Computed values

1. Si2P2S in Imm2: DFT (r2SCAN) cell volume per atom 20.4 A^3/atom
2. kesterite-type copper zinc silicon sulfide: hybrid DFT (HSE06) cell volume per atom 18.3 A^3/atom; vs observed: Cu2ZnSiS4 (Pmn21): volume = 18.26 Å³/atom (296 K, diffraction)
3. In4Al2S9 in P6_3cm, no. 185: r2SCAN+rVV10 cell volume per atom 21.0 A^3/atom
4. Hg4As6O11 in C2/c: r2SCAN+rVV10 cell volume per atom 18.3 A^3/atom
5. alpha-sodium metaaluminate: DFT (r2SCAN) cell volume per atom 9.4 A^3/atom
6. Ga2Sn2Ge in I-4, no. 82: r2SCAN+rVV10 cell volume per atom 27.3 A^3/atom
7. KNa5AlAs3 in P21/c: DFT (r2SCAN) cell volume per atom 25.2 A^3/atom
8. LiTiNbO5 in I4/m, no. 87, spin-restricted: DFT (r2SCAN) cell volume per atom 12.2 A^3/atom
9. Mg3B4O in R-3m, no. 166: DFT (r2SCAN) cell volume per atom 9.5 A^3/atom
10. ordered Cd0.5Zn0.5As2 in P4_1, no. 76: r2SCAN+rVV10 cell volume per atom 24.9 A^3/atom
11. WRe2Si5 in P4/mmm, no. 123: DFT (r2SCAN) cell volume per atom 13.1 A^3/atom
12. Ba3RuH6O in P4/mbm, no. 127: DFT (r2SCAN) cell volume per atom 14.6 A^3/atom
13. MgPtO3 in R-3, no. 148: DFT (r2SCAN) cell volume per atom 10.8 A^3/atom
14. half-Heusler copper manganese antimonide: DFT (r2SCAN) cell volume per atom 18.8 A^3/atom
15. Ba2Ge4Te3Se7 in Ima2, no. 46: r2SCAN+rVV10 cell volume per atom 31.2 A^3/atom
16. Sc2Cd2O in P-3m1, no. 164: r2SCAN+rVV10 cell volume per atom 17.3 A^3/atom
17. Mg12HfV4O18 in P2/m, no. 10: r2SCANh cell volume per atom 9.7 A^3/atom
18. Sr2BiI in Fd-3m, no. 227: r2SCAN+rVV10 cell volume per atom 40.4 A^3/atom
19. Ba6PbO8 in Fm-3m, no. 225: DFT (r2SCAN) cell volume per atom 21.3 A^3/atom
20. BaPdO3 in P6_3/mmc, no. 194: r2SCAN+rVV10 cell volume per atom 13.9 A^3/atom
21. Mg3P2 (magnesium phosphide) in P-3m1, no. 164: r2SCANh cell volume per atom 19.4 A^3/atom; vs observed: Mg3P2 (Pn-3m): volume = 20.75 Å³/atom (diffraction)
22. ScAl7As in P4/nmm, no. 129: DFT (r2SCAN) cell volume per atom 16.8 A^3/atom
23. PdGe2O6 in Pnnm, no. 58: hybrid DFT (HSE06) cell volume per atom 9.6 A^3/atom
24. YS2 (yttrium disulfide) in P4/nmm, no. 129: vdW-DF3-opt2 cell volume per atom 19.4 A^3/atom
25. PtHg in P4/mmm, no. 123: DFT (r2SCAN) cell volume per atom 17.6 A^3/atom; vs observed: volume = 16.88 Å³/atom (diffraction)
26. Ca3Cd(O2)4 in R-3: DFT (r2SCAN) cell volume per atom 13.0 A^3/atom
27. Zn2AuAlTe4 in Pmn2_1, no. 31: r2SCAN+rVV10 cell volume per atom 28.9 A^3/atom
28. LiNbZn6 in Fm-3m, no. 225: DFT (r2SCAN) cell volume per atom 14.9 A^3/atom
29. Ta3CN in R3m, no. 160: DFT-PBEsol cell volume per atom 12.3 A^3/atom
30. BaCaFe2N2 in P-4m2, no. 115: DFT (r2SCAN) cell volume per atom 17.8 A^3/atom
31. PtIrO2 in R-3m, no. 166: SCAN cell volume per atom 12.3 A^3/atom
32. KInSnP2 in R3m, no. 160: DFT (r2SCAN) cell volume per atom 28.6 A^3/atom